DFT results

Pb2SeTe in C2/m, neutral Se-on-Pb antisite (site 1 of 2), 36-atom cell by r2SCAN => avg. 1NN radial relaxation around the defect (+ outward, − inward) -0.003 angstrom, maximum atomic displacement in the host lattice 0.397 angstrom
rhombohedral Mn$_{2}$Cr$_{3}$AlS$_{8}$ in #166, V$_{Mn}^{0}$, 28-atom supercell, elemental reference states by HSE06 (remark: doubtful: it includes the strain energy of another functional's geometry) => energy of formation 4.73 eV
tetragonal BaIr$_{2}$B$_{2}$ in #139, (101) surface plane, 7.4 Å slab by PBEsol => work function 4.33 eV
monoclinic InGa$_{2}$Al$_{5}$P$_{8}$ in #6, B$_{Al}$ (site 3 of 5), 1 in every 10 substituted by WC (remark: doubtful: it includes the strain energy of another functional's geometry) => substitutional energy 1.56 eV
CuCoNiS4 in #74, V_Cu^{×}, supercell size: 28 atoms, reference: pure elements by PBEsol => energy of formation 1.16 eV
trigonal GaAl$_{2}$PSb$_{2}$ in #156, Mg$_{Al}$ (next to 4 Sb), 1 in every 18 substituted by N12 (remark: doubtful: it includes the strain energy of another functional's geometry) => substitutional energy 0.56 eV
orthorhombic La$_{6}$In$_{2}$GaGe in #22 by HSE06 (remark: doubtful: it includes the strain energy of another functional's geometry) => ΔE$_{f}$ -0.62 eV atom⁻¹
Fe2P-type Pd$_{2}$Ge, Al$_{Pd}$ (4-fold site), 5.56% Al-doped by PBEsol => near-Fermi-level density of states (DOS, window half-width ≈ 0.4 eV) 0.218 states/eV per atom
Pb2AlNbO6 in Fm-3m, Bi substituting for Pb, 1 in 8 by AM05 => net spin magnetisation per cell 0.924 μ_B, maximum local spin moment 0.586 μ_B
orthorhombic V$_{2}$WSi$_{6}$ in #21 by r2SCAN => unit-cell edge length a 4.580 angstrom, b 7.906 angstrom, c-axis length 6.367 angstrom
InAl3N3P in Pm, As substituting for P, 1 in 4 by HSEsol => calculated widest gap in the density of states around E$_{F}$ 0.362 eV, calculated energy separation between the highest filled and lowest empty states 0.362 eV
Ta3NbC in C2/m, (110) surface, 6.3 Å film by PBEsol => work function 3.71 eV
orthorhombic gadolinium manganite, (001) surface plane, 10.6 Å slab by HSE12 (remark: not the ground state) => calculated band-gap energy 1.49 eV [experiment: GdMnO3 (Pnma): optical gap = 1.2 eV (roughly, taken as an indirect gap, at an unstated temperature, from a Tauc plot of absorption, on a sol-gel sample)]
tetragonal HfCo$_{2}$Al$_{5}$ in #139 by r2SCAN => unit-cell edge length a 3.936 angstrom, c-axis length 14.57 angstrom, mass density 6.343 g/cc, mean distance to the closest neighbouring atom 2.479 angstrom, shortest interatomic contact 2.378 angstrom
K6AsBi in P-6m2 by PBEsol => ΔE$_{f}$ -0.34 eV atom⁻¹
SnGe5C2 in Cm, P substituting for C (next to 4 Ge), 1 in 8 by OFR2 (remark: doubtful: it includes the strain energy of another functional's geometry) => substitutional energy -1.44 eV
orthorhombic BaSi$_{2}$ (barium disilicide) in #62, Rh$_{Si}$ (site 2 of 3), 1 in every 16 substituted by HSE06 => calculated widest gap in the density of states around E$_{F}$ 0.434 eV, calculated energy separation between the highest filled and lowest empty states 0.000 eV [experiment: undoped BaSi2 (Pnma): band gap = 1.24 eV (diffuse reflectance)]
Ca4SmB3O10 in Cm by PBEsol => unit-cell edge length a 8.041 angstrom, b 16.01 angstrom, c-axis length 3.539 angstrom [experiment: a = 8.106, b = 16.038, c = 3.578 Å (295 K, powder XRD, on the paper's own axes)]
monoclinic LiPoO$_{2}$Br in #11, (010) surface plane, 6.1 Å slab by r²SCAN+rVV10 => ionisation energy 6.27 eV
CrMn2Ga in P4/mmm, (110) surface, 6.0 Å film by r2SCAN (remark: doubtful) => net magnetization 2.42 Bohr magnetons per atom
trigonal HfTiGe in #157, V$_{Ge}^{0}$ (next to 6 Hf and 3 Ti), simulation box of 27 atoms by HSE06 => near-Fermi-level density of states (DOS, window half-width ≈ 0.4 eV) 0.459 states/eV per atom
orthorhombic Co$_{3}$Si in #59, (100) surface plane, 4.0 Å slab by PBEsol+SOC => net magnetization 1.03 Bohr magnetons per atom
monoclinic Ga$_{3}$Al$_{2}$N$_{4}$P in #8 by HSEsol => calculated widest gap in the density of states around E$_{F}$ 1.206 eV, calculated energy separation between the highest filled and lowest empty states 1.206 eV
rhombohedral La$_{5}$NS$_{4}$ in #166 by r2SCAN => V/N 24.0 Å3/atom